DFT results

* trigonal CoAl3 in P-3m1, trigonal: BLYP calculated band gap 0.00 eV
* monoclinic ordered Hf0.5Zr2.5Fe4In in C2/m, monoclinic: HSE calculated band gap 0.00 eV
* orthorhombic ZrO2 (zirconia) in Pca21, orthorhombic: HSE calculated band gap 5.54 eV; vs measured: ZrO2 (phase not stated): band gap 5.8 eV (gate oxide)
* Hg3Zn2Te5 in Imm2, (100) surface, 6.7 Å film: HSE12 calculated band gap 2.04 eV
* Ni4Zn3Ge in I4/mmm, (100) surface, 9.6 Å film: HSE calculated band gap 0.00 eV
* orthorhombic ordered GaSe0.5S0.5 in Pmn21, orthorhombic: HSE06+D3 calculated band gap 2.24 eV
* (001)-oriented tetragonal Nb2Ru surface in I4/mmm, tetragonal, 14.4 Å film: optB88-vdW calculated band gap 0.00 eV
* monoclinic PtCuAl4 in C2/m, monoclinic: SG4 calculated band gap 0.00 eV
* (110)-oriented cubic YAgCuIn surface in F-43m, cubic, 9.5 Å film: HSE calculated band gap 0.00 eV
* triclinic ordered ZnP0.5Sb0.75As0.75 in P1, triclinic: GGA-PBEsol calculated band gap 0.00 eV
* beta-magnesium silicide: r2SCAN0 calculated band gap 1.28 eV; vs measured: band gap 0.77 eV (extrapolated to 0 K)
* orthorhombic ZrPt6Zn5 in Cmmm, orthorhombic: HISS calculated band gap 0.00 eV
* ScVB4, thin (11-20)-oriented layer, about 8 Å thick, with Y for the outermost Sc: HSE calculated band gap 0.00 eV
* (001)-oriented tetragonal Mn2Pd3 surface in I4/mmm, tetragonal, 15.5 Å film: r2SCAN+rVV10 (remark: not the ground state) calculated band gap 0.00 eV
* rhombohedral RbCaCl3 (rubidium calcium chloride) in R3c, rhombohedral, (11-20) face, 11.3 Å film: BEEF-vdW calculated band gap 4.60 eV
* (110)-oriented tetragonal Hf3Au5 surface in P4/mmm, tetragonal, 12.4 Å film: DFT-LDA calculated band gap 0.00 eV